First-principles data

Ge3C5 (No. 1) | GGA-PBEsol | electronic density of states near the Fermi level (within about 0.2 eV) 0.059 states/eV per atom | isotropic shear modulus μ (Hill approximation) 77.35 GPa | VRH Young's modulus 194.8 GPa | Voigt-Reuss-Hill Poisson ratio ν_VRH 0.259 | longitudinal acoustic velocity (polycrystalline average) 6.899 km/s | transverse sound velocity vt of the polycrystalline aggregate 3.934 km/s
In5P4As (Imm2) | MVS | theoretical bandgap energy 1.71 eV
InPd3 (No. 221), ε_[001] = +2%, uniaxial | PET-OMAD-S (machine-learned potential) | ΔE vs. the undeformed cell 1.135 meV atom⁻¹ | σ (uniaxial, tension positive) 1.259 GPa
Zn2AgCu2Ca (No. 164) | HSE03 | electronic density of states near the Fermi level (within about 0.2 eV) 0.316 states/eV per atom | isotropic shear modulus μ (Hill approximation) 32.00 GPa | VRH Young's modulus 81.35 GPa | second-order elastic constant C11 130.6 GPa | second-order elastic constant C12 48.22 GPa | second-order elastic constant C13 33.75 GPa
Zn2Cd3Se2Te3 (No. 44), -1% isotropic strain within the (010) plane | HSE | maximum first-shell Te–neighbour separation r_max 2.799 angstrom | strain perpendicular to the (010) plane 0.871 %
Cd5SeTe4 (R3m) | HSE | theoretical Eg^dir 1.237 eV [experiment: Cd5SeTe4 (alloy, F-43m): band gap 1.43 eV (photoluminescence)]
cubic Li3Sb, ε_biax = +3% in the (001) plane, all other strains zero | G0W0+BSE | RI at 589 nm (incl. excitons) 3.861
RuW5 (No. 65) | GGA-PBEsol | B0 318 GPa
GaAlP2O8 (No. 5) | vdW-DF | volume per atom 13.9 Å³ per atom
Ag2Al2Se3S (C2) | PET-OMAD-S (machine-learned potential) | volume per atom 23.1 Å³ per atom
Nb5Ti (No. 65), at 7.5 gigapascals | HSE03 | electronic density of states near the Fermi level (within about 0.2 eV) 1.189 states/eV per atom
Ni2LaSi (No. 59) | HSE12 (remark: without LO-TO splitting) | maximum zone-center phonon frequency (no LO-TO splitting) 346 cm^-1
Al2GaN3 (No. 186) | r2SCAN-L | volume per atom 10.7 Å³ per atom
Hg3Mg3Se5Te (No. 156) | AM05 | ΔEf -0.67 eV per atom
YAu5As (P4/mmm) | GGA-PBEsol | ΔEf -0.28 eV per atom
Hg3CdTeSe3 (No. 8) | r²SCAN | a 8.872 angstrom | lattice parameter b 8.868 angstrom | lattice parameter c 7.672 angstrom | calculated density 7.266 g/cm^3 | mean distance to the closest neighbouring atom 2.686 angstrom | ∠(a, c) of the conventional cell 125.2 deg
Li2O (No. 62), uniaxially strained by +1% along [010], zero transverse strain | GGA-PBEsol | frequency of the lowest Γ-point optical mode (negative values denote imaginary frequencies) 154.7 cm^-1 | mean electronic dielectric constant ε∞ 3.097 | zero-frequency electronic refractive index (directional average) 1.760 [experiment: unstrained Li2O (Fm-3m): electronic permittivity 2.68 (infrared reflectivity); unstrained Li2O (antifluorite (C1), Fm-3m): refractive index 1.644 (at 589 nm)]
chalcopyrite AlCuSe2 (No. 122), ε_[110] = +2.25%, uniaxial | DFT-LDA | frequency of the lowest Γ-point optical mode (negative values denote imaginary frequencies) 63.69 cm^-1
rhombohedral NbKO3, +1% isotropic strain within the (10-10) plane | PET-OMat-S (machine-learned potential) | volume per atom 13.8 Å³ per atom [experiment: unstrained NbKO3 (P4mm): volume 12.98 Å³/atom (diffraction)]
K4H2ClBr (No. 10), -3% isotropic strain within the (001) plane | HSE | frequency of the lowest Γ-point optical mode (negative values denote imaginary frequencies) 57.42 cm^-1
Na2CdI4 (Cmmm) | HSE | theoretical bandgap energy 3.43 eV
CdBe2SSe2 (No. 36) | HSE | ΔEf -0.90 eV per atom
Ag2Cu2MgSr (No. 164), in the unit cell of SrMgCu2Zn2 | GGA-PBEsol (remark: without LO-TO splitting) | maximum zone-center phonon frequency (no LO-TO splitting) 242 cm^-1
GaBiO3 (No. 54), +1.5% isotropic strain within the (010) plane | r²SCAN | volume per atom 14.2 Å³ per atom